Simulation summary

When AlS (space group No. 194) (pressure: 3 GPa) is calculated with DFT-LDA, the atomic volume is 19.3 Å³ per atom.

We ran GGA-PBEsol on Cu2PbTe3 (space group No. 44) and found that its atomic volume is 28.9 Å³ per atom.

When AlPtCu4 (space group No. 216) is calculated with GGA-PBEsol, the atomic volume is 12.5 Å³ per atom.

We ran HSE on W2IrRh (space group No. 25) and found that its atomic volume is 14.6 Å³ per atom.

When YBr3 (space group C2/m) is calculated with HSE06+D3, the atomic volume is 36.6 Å³ per atom.

When LiLuNiSn (space group No. 216) ((001) biaxial strain, ε = -1%) is calculated with r²SCAN, the atomic volume is 16.3 Å³ per atom.

When CdMg2SSe2 (space group No. 44) is calculated with r2SCAN+D4, the atomic volume is 25.6 Å³ per atom.

When Cd2Zn2S3Te (space group Amm2) (at 4 GPa) is calculated with PET-OMat-S (machine-learned potential), the atomic volume is 23.7 Å³ per atom.

We ran PET-MAD-S 1.6 (machine-learned potential) on ordered Cs0.5Rb0.5MgP (space group No. 99) and found that its atomic volume is 28.0 Å³ per atom.

When Al5P4Sb (space group R3m) (-0.5% biaxial strain in the (0001) plane) is calculated with r²SCAN, the atomic volume is 21.9 Å³ per atom.

When KTaO3 (space group No. 148) is calculated with GGA-PBEsol, the atomic volume is 15.1 Å³ per atom. Measurements on KTaO3 (Pm-3m) find a volume of 12.69 Å³/atom (298 K, diffraction).

When ordered HgSe0.25Te0.75 (space group No. 156) is calculated with revPBE0, the atomic volume is 34.6 Å³ per atom.

We ran AM05 on Ta3W2Mo (space group Cmmm) and found that its atomic volume is 16.3 Å³ per atom.

When MoVSe4 (space group No. 187) is calculated with r2SCAN+rVV10, the atomic volume is 20.6 Å³ per atom.

We ran HSE12s on Ga5N4As (space group No. 119) and found that its atomic volume is 13.1 Å³ per atom.

When Y2RhCdAl4 (space group No. 38) is calculated with r²SCAN, the atomic volume is 19.5 Å³ per atom.

We ran MACE-MPA-0 (machine-learned potential) on Sr2Hf3O8 (space group No. 12) and found that its atomic volume is 15.4 Å³ per atom.

When RhIn6 (space group No. 123) is calculated with r²SCAN, the atomic volume is 23.9 Å³ per atom.

We ran r2SCAN+rVV10 on NiSn (space group No. 194) and found that its atomic volume is 16.8 Å³ per atom. As measured, it has a volume of 18.18 Å³/atom (diffraction).

When AgCu3Al2 (space group No. 65) is calculated with SevenNet-0 (machine-learned potential), the atomic volume is 13.8 Å³ per atom.

We ran DFT-LDA on K2LaRuO6 (space group No. 225) and found that its atomic volume is 14.7 Å³ per atom.

We ran GGA-PBEsol on In3Al2SbTe6 (space group C2/m) and found that its atomic volume is 28.5 Å³ per atom.

When Cu2Bi2O2SSe (space group No. 99) is calculated with rVV10, the atomic volume is 17.5 Å³ per atom.

We ran r2SCAN+rVV10 on CuNi3In4 (space group No. 229) and found that its atomic volume is 15.2 Å³ per atom.